[DFT (r2SCAN)] PbSnAu₂Ag₂O₄ (C2, monoclinic), -1% biaxial strain in the (001) plane: lattice constant a = 8.304 Å, lattice constant b = 9.012 Å, lattice constant c = 6.036 Å, density = 9.661 g/cm³, mean distance to the nearest neighbour = 2.095 Å, shortest distance from O to its first shell of neighbours = 2.041 Å
[hybrid DFT (HSE06)] ordered InP₀.₄As₀.₆ (R3m, rhombohedral): computed band gap = 0.70 eV [observed: InP0.4As0.6 (alloy, F-43m): band gap 0.79 eV (film, 77 K, photoluminescence)]
[PBEsol+D3] Bi2O3 (R-3c): volume = 15.8 Å³ per atom [observed: Bi2O3 (P-421c): volume 16.91 Å³/atom (diffraction)]
[RS-DDH] BaLaKF₆ (P-6, hexagonal), on the lattice of KLaPbF6: computed band gap = 11.62 eV
[DFT (PBEsol)] Ga₃InNSb₃ (P3m1, trigonal): energy of formation = 0.19 eV per atom
[DFT (r2SCAN)] Hg₂Zn₃MgS₅Se (Cm, monoclinic): mean electron mass = 0.14 electron masses
[PET-MAD-S 1.6 (machine-learned potential)] Pt₃PdHf₄Ge₄ (P-43m, cubic): shear modulus (Hill average) = 55.71 GPa, Young's modulus (Hill average) = 148.8 GPa, elastic constant C11 = 198.7 GPa, elastic constant C12 = 127.2 GPa, elastic constant C44 = 75.05 GPa, Poisson's ratio (Hill average) = 0.336
[hybrid DFT (HSE06)] SnAg₂GeTe₄ (Fmm2, orthorhombic): volume = 32.9 Å³ per atom
[optB88-vdW] Sr₆SeSTe₄ (C2/m, monoclinic) (remark: doubtful: it includes the strain energy of another functional's geometry): energy of formation = -1.97 eV per atom
[AM05] zinc-blende Si₀.₅Ge₀.₅ (F-43m, cubic), +1.2% shear strain between [001] and [110]: computed smallest direct gap = 1.530 eV
[TM] ZrTiAg (I4mm), +2% uniaxial strain along [100]: computed band gap = 0.00 eV
[GFN1-xTB (tight binding)] Al₂Ga₂As₃Sb (C2, monoclinic), -2% biaxial strain in the (001) plane (remark: without LO-TO splitting): top optical phonon = 358 cm⁻¹